Computed values

With DFT-PBE, we obtain for a Hf substitutional on Ta in monoclinic lutetium orthotantalate [P2/c] (1 of 4 replaced) a theoretical max. energy gap near EF of 4.268 eV and a theoretical gap between the highest occupied and lowest unoccupied levels of 0.000 eV. Calculations on a neutral In monovacancy in rhombohedral InAl3O6 [R3] (40-atom supercell) with DFT-PBEsol yield a theoretical max. energy gap near EF of 3.572 eV and a theoretical gap between the highest occupied and lowest unoccupied levels of 0.020 eV. With HSE06@PBE, we obtain for a Bi substitutional on Sn (site 2 of 2) in NASICON-type RbSn2P3O12 (1 of 4 replaced) a theoretical max. energy gap near EF of 3.159 eV, a theoretical gap between the highest occupied and lowest unoccupied levels of 0.964 eV, a total spin moment per cell of 1 μ_B and a maximum local spin moment of 0.165 μ_B. Calculations on a neutral Se monovacancy (3-fold site) in triclinic Sb2SeTe2 [P1] (30-atom supercell) with PBE0@PBE yield a theoretical max. energy gap near EF of 0.941 eV and a theoretical gap between the highest occupied and lowest unoccupied levels of 0.941 eV. As measured, undoped Sb2SeTe2 (R-3m) has a band gap of 0.34 eV (296 K, optical transmission).